Computed values

## LuHO in Pnma
r²SCAN+rVV10 results
cell volume per atom: 11 Å³/atom

## L12 ScRh3
r²SCAN results
formation energy: -0.6 eV per atom
experiment: formation enthalpy = -206.8 kJ/mol (powder, direct synthesis calorimetry)

## cubic MoN2 in Fd-3m, no. 227
r²SCAN results
cell volume per atom: 25 Å³/atom

## tetragonal LaBiO2Se in I4mm, no. 107
HSE06+D3 results
calculated Eg^dir: 2.65 eV
mass per unit volume: 8.26 g cm⁻³
ΔE vs. competing phases: 18 meV/atom

## triclinic Li2NiIO6 in P1, no. 1
r²SCAN+U results
remark: the magnetic order is undecided
magnetic moment: 0.1 Bohr magnetons per atom

## tetragonal Fe2NiPd in I-4m2, no. 119
r²SCAN results
cell volume per atom: 13 Å³/atom

## triclinic BaBiF6 in P-1, no. 2
HSE results
calculated Eg^dir: 2.80 eV

## hexagonal Li2Ni3Si in P6_3/mmc, no. 194
r²SCAN results
formation energy: -0.3 eV per atom

## tetragonal BaCo2Ga4 in P4/mmm, no. 123, treated as non-magnetic
r²SCAN results
calculated band gap: 0.0 eV

## NiMnWO6 in P-31c
GGA-PBE results
mass per unit volume: 6.98 g cm⁻³
cohesive energy: 5.60 eV per atom

## tetragonal Re2Ni3Ir4 in P4/mmm, no. 123
r²SCAN results
magnetic moment: 0.1 Bohr magnetons per atom

## monoclinic MgMn2F6 in C2/m, no. 12
r²SCAN results
calculated band gap: 3.1 eV